Simulation summary

Formula & Symmetry & System & Method & Calculated bandgap [eV] & expt. \\
\hline
rutile MgF$_2$ & - & uniaxially strained by -2% along [001] & HSE06 & 9.4 & unstrained MgF2 (P42/mnm): optical gap = 11.8 eV (single crystal) \\
rocksalt NbC & Fm-3m & biaxial ε$_∥$ = +2%, (001) plane & r²SCAN & 0.0 & unstrained NbC (Fm-3m): band gap = 0 eV (a metal, no gap) \\